First-principles data

[r2SCAN meta-GGA] ordered CuIn0.5Al0.5S2 (space group I-42m, no. 121), under uniaxial strain of -4.5% in the [001] direction (remark: without LO-TO splitting): highest Γ-point phonon frequency = 449 1/cm
[r²SCAN+rVV10] SnBi4S7 (space group P-3m1): calculated bandgap = 0.8 eV
[DFT (PBEsol)] ordered In1.5Al0.5NAs (space group Cm, no. 8): E_form = 0.0 eV atom⁻¹
[SevenNet-l3i5+D3(BJ) (machine-learned potential)] Rb2H2Te (space group C2/c, no. 15): volume per atom = 31 Å3/atom
[r²SCAN+SOC] W3Fe (space group Fm-3m, no. 225) (remark: not the ground state): net magnetic moment μ = 0.5 μB/atom
[PET-OMAD-S (machine-learned potential)] ordered KLiSe0.5Te0.5 (space group P4mm, no. 99): lowest ω_opt(Γ) (< 0 if imaginary) = 78.16 1/cm, κl,avg (300 K) = 1.645 W m-1 K-1, κL (⊥ c, 300 K) = 1.968 W m-1 K-1, c-axis κ_lat at 300 K = 1.000 W m-1 K-1, average lattice thermal conductivity of the isotopically pure crystal at 300 K = 1.676 W m-1 K-1
[r2SCAN meta-GGA] Sn3S2I2 (space group C2/m) (remark: doubtful): ⟨ε∞⟩ = 8.669, zero-frequency electronic refractive index (directional average) = 2.944
[DFT-LDA] YCuSe2 (space group P3m1, no. 156): volume per atom = 22 Å3/atom
[HSE06 hybrid DFT] Ge2CdS2Te (space group P3m1, no. 156): E_form = -0.2 eV atom⁻¹
[mBJ] potassium metagallate (space group P-3m1, no. 164) (remark: doubtful): hole effective mass (harmonic mean over directions) = 1.678 m₀
[B1WC] GaAl2N3 (space group P-3m1, no. 164), under uniaxial strain of +2% in the [11-20] direction: calculated minimum direct band gap = 5.331 eV [measured: GaAl2N3 (alloy, P63mc): band gap = 4.87 eV (film, optical transmittance and reflectance)]
[r2SCAN meta-GGA] Cs4In4PoTe3 (space group I4mm, no. 107): E_form = -0.7 eV atom⁻¹